First-principles data

Crystal; Symmetry; Case; Method; Cell volume per atom [Å³ per atom]; experiment
Li; Fm-3m, cubic; -; DFT (r2SCAN); 21; volume 21.35 Å³/atom (diffraction)
SiC; Imm2, orthorhombic; -; DFT-PBE; 11; SiC (R3m): volume 10.35 Å³/atom (diffraction)
D022 TiAl3; -; uniaxial [001] strain of +0.8%; DFT-PBE; 16; -
Ru3Rh; Pm-3m, cubic; -; SCAN; 13; -
rock-salt LaP; -; at 6 gigapascals; DFT-PBEsol; 25; LaP (Fm-3m) at ambient pressure: volume 27.18 Å³/atom (diffraction)
PbSb2O6; P-31m; -; DFT (LDA); 14; volume 14.49 Å³/atom (diffraction)
D022 VAl3; -; -; DFT (LDA); 14; -
D022-TiGa3; I4/mmm, tetragonal; (001) biaxial strain, ε = +1%; DFT (r2SCAN); 16; unstrained TiGa3 (I4/mmm): volume 15.67 Å³/atom (diffraction)